DFT results

## FeRhCu4 (space group Amm2)
r²SCAN results
volume per atom: 12.1 Å³/atom

## Na2InGaSe4 (space group I-42m)
PET-MAD-S 1.6 (machine-learned potential) results
formation energy: -0.97 eV per atom

## Ca6ZrSe8 (space group Fm-3m), -1.5% biaxial strain in the (001) plane
r²SCAN results
calculated minimum direct band gap: 1.986 eV

## silver gallium telluride (AgGaTe2) (space group I-42d), -1.5% [110] uniaxial strain
PBEsol results
total energy per atom referenced to zero strain: 1.101 meV atom⁻¹
uniaxial stress (tension positive): -0.788 GPa

## CuSc2O (space group R3m), +3% biaxial strain in the (0001) plane, other dimensions held
PBEsol results
remark: without LO-TO splitting
ω_max(Γ): 331 cm-1

## Ba2Cd6BiSb (space group Amm2), in the Ba2In6BiSb lattice
BLYP results
electronic DOS in a window of about ±0.2 eV centered on the Fermi energy: 0.247 states/eV per atom

## GaAl2N3 (space group Imm2), at 10 GPa
PET-OMat-S (machine-learned potential) results
volume per atom: 10.5 Å³/atom

## In2Si (space group I4/mcm), in the In2Al lattice
PBEsol results
product of resistivity and electron mean free path along the c direction: 6.843 10⁻¹⁶ Ω m²

## iron digermanide (FeGe2) (space group I4/mcm), +0.8% isotropic strain within the (110) plane
r²SCAN results
calculated energy band gap: 0.00 eV
measured: unstrained FeGe2 (I4/mcm): band gap = 0 eV (metallic, no gap)

## BaWSe4 (space group I4_1/amd), +2% isotropic strain within the (001) plane
r²SCAN results
remark: without LO-TO splitting
ω_max(Γ): 319 cm-1

## CdIr2Sn2 (space group P-3m1), (0001)-plane biaxial strain: +3%, cell clamped out of plane
OFR2 results
electronic DOS in a window of about ±0.2 eV centered on the Fermi energy: 0.498 states/eV per atom
total energy per atom referenced to zero strain: 29.69 meV atom⁻¹
average in-plane normal stress (+ tensile, − compressive): 7.837 GPa

## Ti2AuAgAl2 (space group P-6m2)
PET-OMAD-S (machine-learned potential) results
VRH shear modulus G: 54.15 GPa
isotropic Young's modulus in the Voigt–Reuss–Hill (VRH) scheme: 141.9 GPa
C11: 229.3 GPa
C12: 98.48 GPa
C13: 79.26 GPa
C33: 168.1 GPa